DFT results

1. Al$_5$CuFe$_4$ (space group P4/mmm): EAM (force field) volume 14 Å³/atom
2. Ta3Si5Ge (space group C2): r2SCAN-L volume 15 Å³/atom
3. In$_4$AsSb$_3$ (space group Fmm2): r2SCAN meta-GGA volume 33 Å³/atom
4. alpha-cristobalite GeO$_2$ (space group P4$_1$2$_1$2), under uniaxial strain of -1% in the [100] direction: DFT (PBEsol) volume 15 Å³/atom [measured: unstrained GeO2 (P42/mnm): volume = 9.26 Å³/atom (diffraction)]
5. C$_6$H$_{18}$Cr$_2$N$_{12}$ (space group R-3), at p = 1 GPa: rVV10 volume 10 Å³/atom
6. PbZnO$_3$ (space group R32), R32 configuration, 57% heteroatomic pairs: HSE06 hybrid DFT volume 12 Å³/atom
7. GaCo$_2$Ir$_2$Mn$_2$Si (space group P-4m2), (001) biaxial strain, ε = -0.75%: HSE06 hybrid DFT volume 13 Å³/atom
8. AlIr$_2$Sc (space group Fm-3m): r2SCAN meta-GGA volume 15 Å³/atom